Computed values

* FeSi-type osmium monosilicide (P2_13): PBEsol volume 13.4 Å³/atom; vs experiment: volume = 13.22 Å³/atom (diffraction)
* InGaAsSb (R3m): PBE lattice constant a 4.388 Å, lattice constant c 21.47 Å, density 5.305 g/cm³, mean distance to the nearest neighbour 2.590 Å
* RuCoNiAl6 (P3m1): PBEsol density of states within about 0.2 eV of the Fermi level 0.513 states/eV per atom
* Si2CN4 (Aea2), ε_biax = +2.4% in the (001) plane: PBE0@PBE calculated smallest direct gap 6.508 eV
* ordered Mg0.25Hg0.75S (Pm): r²SCAN volume 25.2 Å³/atom
* GeHf2O6 (C222), ε_biax = -2% in the (100) plane: PBE energy relative to the unstrained cell 4.402 meV/atom, mean in-plane stress, positive in tension -1.482 GPa
* Ba2ZrSnO6 (P4/mmm): PBE energy of formation -2.74 eV/atom
* Pb2ZrTiO6 (PZT 50/50) (Pmm2), ε_biax = +3% in the (001) plane: SevenNet-0 (machine-learned potential) volume 14.5 Å³/atom